pyrophanite (manganese(II) titanate), -3% equibiaxial strain in (0001) | rigid-ion Morse (force field) | cell volume per atom 10.8 A^3/atom; vs lab value: unstrained MnTiO3 (R-3): volume = 10.89 Å³/atom (diffraction)
wurtzite SiGe [P63mc] | GGA-PBE | cell volume per atom 21.9 A^3/atom
TaRu<sub>2</sub>Ag [Fm-3m, No. 225] | GGA-PBE | cell volume per atom 15.7 A^3/atom
RbLiVO<sub>3</sub> [Cmcm, No. 63] | PBE+U | cell volume per atom 15.9 A^3/atom
zinc sulphate [F-43m, No. 216] | vdW-DF-cx | cell volume per atom 20.0 A^3/atom; vs lab value: ZnSO4 (Pnma): volume = 11.48 Å³/atom (diffraction)
L10 CoNi | r²SCAN | cell volume per atom 10.6 A^3/atom
Li6CdCl8 [Fm-3m] | GGA-PBE | cell volume per atom 19.1 A^3/atom
TiTaAl<sub>2</sub> [Pmmm, No. 47], under 6 GPa | GGA-PBE | cell volume per atom 15.8 A^3/atom
NbVNi<sub>6</sub> [C2/m, No. 12], -1% axial strain in the [001] direction | GGA-PBEsol | cell volume per atom 11.3 A^3/atom
ZrTi<sub>2</sub>VSi<sub>4</sub> [Pmm2, No. 25] | PET-OMAD-S (machine-learned potential) | cell volume per atom 15.0 A^3/atom
Mo2S3Se [Pmm2], +3.6% biaxial strain in the (010) plane | GFN1-xTB (tight binding) (remark: doubtful: it relaxed to a cell whose proportions differ from the given one's by over 8%) | cell volume per atom 19.6 A^3/atom
MgCd<sub>2</sub>S<sub>3</sub> [P6<sub>3</sub>mc, No. 186], +1% equibiaxial strain in (10-10) | LDA | cell volume per atom 24.0 A^3/atom